Calculated properties

Calculations on ordered AlP0.5As0.5 in F-43m with PBE0@PBE yield a calculated band gap E_g of 2.8 eV.
With GW (G₀W₀@PBE), we obtain for Al2As2GaP in P3m1 (+1.5% uniaxial strain along [0001]) a calculated band gap E_g of 1.7 eV.
Calculations on PbSSnTe in P4/mmm (at 3 GPa) with PW91 yield a calculated band gap E_g of 0.0 eV.
Calculations on HfO4Si in Cmmm (at 6 GPa) with PBE yield a calculated band gap E_g of 1.8 eV. When HfO4Si (amorphous) at ambient pressure is measured, the band gap is 6.0 eV.
With HSE06, we obtain for S4SeTe3Ti4 in Pm (on the lattice of Mo4S4SeTe3) a calculated band gap E_g of 0.0 eV.
Calculations on ordered Sc0.5Al0.5N in P-3m1 (+1.5% biaxial strain in the (0001) plane, other dimensions held) with PBE yield a calculated band gap E_g of 0.3 eV.
With GW (G₀W₀@PBE), we obtain for NaCl-type SSr (at 3 GPa) a calculated band gap E_g of 3.8 eV. When SSr (Fm-3m) at ambient pressure is measured, the band gap is 4.1 eV.
With HSE06, we obtain for CdHgSSe in P3m1 (-1.6% uniaxial strain along [0001]) a calculated band gap E_g of 0.5 eV.
Calculations on the scandium tantalum oxide ScTaO4 in P-4m2 (at 3 GPa) with r2SCAN yield a calculated band gap E_g of 3.0 eV.
Calculations on the hafnium titanium niobium nitride Hf2TiNb4N7 in Imm2 (+1.12% shear strain between [100] and [001]) with PBEsol yield a calculated band gap E_g of 0.0 eV.
Calculations on Zn3SSe2 in P3m1 with LDA (VWN) yield a calculated band gap E_g of 1.2 eV.
Calculations on GeO4Te in Cmmm (on the lattice of SnTeO4) with LDA yield a calculated band gap E_g of 0.2 eV.